| crystal | space group | system | measured | theory | remark | result |
|---|---|---|---|---|---|---|
| Bi2WO6 | Aea2, No. 41 | at 8 GPa | Bi2WO6 (orthorhombic Aurivillius, Pca21) at ambient pressure: highest zone-centre phonon = 816 cm⁻¹ (powder, 300 K, Raman) | DFT-PBEsol | without LO-TO splitting | top optical phonon 1027 cm⁻¹ |
| Hg2Zn3S2Te3 | Imm2, No. 44 | - | - | r2SCAN+SOC | - | energy of formation -0.48 eV per atom |
| SiSn | P63mc, No. 186 | -1.5% biaxial strain in the (0001) plane, other dimensions held | - | DFT-PBEsol | without LO-TO splitting | top optical phonon 357 cm⁻¹ |
| Ni5AuSn6 | R-3, No. 148 | -1.5% biaxial strain in the (0001) plane | - | DFT-PBEsol | - | volume 17.4 Å³ per atom |
| Sr2Mg2SeS3 | Pmm2, No. 25 | - | - | DFT (LDA) | - | volume 22.7 Å³ per atom |
| LiC2HO2 | P-1, No. 2 | - | - | DFT-PBEsol | - | static permittivity 4.7 |
| MgZn3STe3 | Pm | - | - | DFT-r2SCAN | - | hole mass (harmonic mean over directions) 0.291 m_e |
| K2PdO2 | Cmc21, No. 36 | - | - | MACE-MPA-0 (machine-learned potential) | - | lowest optical phonon at the zone centre (negative if imaginary) 20.07 cm⁻¹ |
| Sc3Sb2S | P-3m1, No. 164 | - | - | DFT-r2SCAN | - | resistivity times mean free path, ρλ (along c) 53.92 10⁻¹⁶ Ω m² |
| Sn7Se2Te5 | C2/m, No. 12 | +4.5% shear strain between [100] and [010] | - | DFT-r2SCAN | - | mean distance to the nearest neighbour 3.033 Å; shortest distance from Se to its first shell of neighbours 2.947 Å; longest distance from Se to its first shell of neighbours 3.206 Å |
| Ba2ZrTiSe6 | Fm-3m, No. 225 | - | - | BLYP | - | bulk modulus 53 GPa |
| Hf3TiSe5Te3 | P3m1 | at 2 GPa | - | r2SCAN+rVV10 | - | change in volume -5.340 % |
| In3GaAl2N6 | P3m1, No. 156 | +2.4% biaxial strain in the (0001) plane, other dimensions held | - | r2SCAN+D3(BJ)-ATM | - | energy relative to the unstrained cell 17.16 meV/atom; mean in-plane stress, positive in tension 8.376 GPa |
| Hf2TiN | Cmmm, No. 65 | - | - | MACE-MPA-0 (machine-learned potential) | - | energy of formation -0.82 eV per atom |
| CaMg2Se3 | P-3m1, No. 164 | on the lattice of CaMg2S3 | - | RS-DDH | - | calculated smallest direct gap 4.041 eV |
| FrInO2 | I-42d, No. 122 | +2% uniaxial strain along [100], other dimensions held | - | DFT-r2SCAN | - | mean distance to the nearest neighbour 2.340 Å; shortest distance from O to its first shell of neighbours 2.064 Å; longest distance from O to its first shell of neighbours 2.071 Å |
| Sr3ZnIn2 | P4/mmm, No. 123 | - | - | rev-vdW-DF2 | - | calculated band gap 0.00 eV |
| Hf3Se4Te2 | P-3m1, No. 164 | - | - | rVV10 | - | lowest optical phonon at the zone centre (negative if imaginary) 17.66 cm⁻¹ |
| Ca2C3 | C2/m, No. 12 | - | - | DFT-PBEsol | - | lowest optical phonon at the zone centre (negative if imaginary) 158.6 cm⁻¹ |
| NbV2N | C2/m | - | - | DFT-r2SCAN | - | density of states within about 0.2 eV of the Fermi level 0.545 states/eV per atom; mean Fermi velocity 3.339 10⁵ m/s; Drude plasma energy (mean over directions) 4.006 eV; resistivity times mean free path, ρλ (mean over directions) 12.76 10⁻¹⁶ Ω m² |
| Al3As2Sb | P3m1 | - | - | DFT-HSE06 | - | calculated smallest direct gap 1.486 eV |
| Li2GeSe3 | Imm2, No. 44 | - | - | DFT-HSE06 | - | energy of formation -0.87 eV per atom |
| CaAg2Sn | P4/mmm, No. 123 | - | - | DFT-PBEsol | - | energy of formation -0.27 eV per atom |
| Y3Ru2Au | P4/mmm, No. 123 | - | - | DFT-HSE06 | - | bulk modulus 107 GPa |